Y2NiRh [Fm-3m] by r2SCAN → formation energy per atom -0.59 eV per atom
Sb2 Sc3 Te1 [P6$_{3}$/mmc] by r2SCAN+rVV10 → formation energy per atom -1.24 eV per atom
Au4 S3 Tl2 [Pmmn] by r2SCAN → formation energy per atom -0.31 eV per atom
hexagonal GeO$_{2}$ by B3LYP → formation energy per atom -1.71 eV per atom [experiment: formation enthalpy -131.7 kcal/mol (quartz type)]
Al4 Ba1 Sn1 Te8 [C2] by r2SCAN → formation energy per atom -0.76 eV per atom
Br4 I4 In4 La1 Tl1 [I$\bar{4}$] by r2SCAN → formation energy per atom -1.05 eV per atom
Ga2 Se5 [I4/m] by r2SCAN+rVV10 → formation energy per atom -0.46 eV per atom
Ag1 Al1 Ga1 [F$\bar{4}$3m] by r2SCAN → formation energy per atom 0.05 eV per atom
O4 Si1 Sn1 [P$\bar{1}$] by r2SCAN → formation energy per atom -2.35 eV per atom
Ca1 Fe1 O12 P3 Sn1 [R3c] by r2SCAN+U → formation energy per atom -2.50 eV per atom
Ba1 Ca1 Mg1 Te3 [Pnma] by r2SCAN → formation energy per atom -1.68 eV per atom
Bi1 O1 Sr2 [P4/nmm] by r2SCAN → formation energy per atom -1.85 eV per atom
Cl3 Na4 P2 Sn2 [R$\bar{3}$m] by r2SCAN → formation energy per atom -1.27 eV per atom
wurtzite MgTe by HSE06+D3 → formation energy per atom -0.97 eV per atom [experiment: formation enthalpy -209.2 kJ/mol, or -1.084 eV/atom (wurtzite, 298 K)]
Ag1 Lu1 Mg4 S6 [Fddd] by r2SCAN → formation energy per atom -1.59 eV per atom
Na16Al8Ta5Nb3O40 [P1] by r2SCAN → formation energy per atom -2.81 eV per atom
Cu2Si2As3P [Pmn21] by r2SCAN → formation energy per atom -0.07 eV per atom
Dy6 Ga3 Sn7 [P$\bar{6}$] by r2SCAN → formation energy per atom -0.70 eV per atom
Ag1 Sc1 Se2 [P$\bar{3}$m1] by HSE06 → formation energy per atom -1.28 eV per atom
Be2 S20 Si9 [P$\bar{4}$2m] by HSE06 → formation energy per atom -0.77 eV per atom
Cu3 Ge1 [P6$_{3}$/mmc] by r2SCAN → formation energy per atom 0.01 eV per atom
Ag4 Au2 Pd4 Po4 Te7 [R$\bar{3}$m] by r2SCAN+rVV10 → formation energy per atom -0.14 eV per atom
Al2 H1 Li1 O4 [R$\bar{3}$m] by r2SCAN → formation energy per atom -2.67 eV per atom
calcium-ferrite-type CaCo$_{2}$O$_{4}$ by r2SCAN+rVV10 → formation energy per atom -1.97 eV per atom
C4 Hf3 Sc1 [Pm$\bar{3}$m] by PBEsol → formation energy per atom -0.83 eV per atom
B5 Be1 Hf3 [P$\bar{6}$2m] by PBEsol → formation energy per atom -0.96 eV per atom
C2 Hf1 Sc2 [P$\bar{3}$m1] by r2SCAN+D4 → formation energy per atom -0.81 eV per atom
RhBO3 [R-3c] by r2SCAN → formation energy per atom -1.76 eV per atom
Gd2 O7 Si2 [Fd$\bar{3}$m] by r2SCAN → formation energy per atom -3.25 eV per atom
Bi1 Ca1 Li2 Pb1 Pd2 Y1 [P$\bar{4}$m2] by r2SCAN+rVV10 → formation energy per atom -0.71 eV per atom
Al1 O5 Sc1 Ti1 [Amm2] by r2SCAN → formation energy per atom -3.45 eV per atom
Ag1 Ca1 [Cmcm] by r2SCAN+rVV10 → formation energy per atom -0.28 eV per atom [experiment: formation enthalpy -56 kJ/mol (by solution calorimetry)]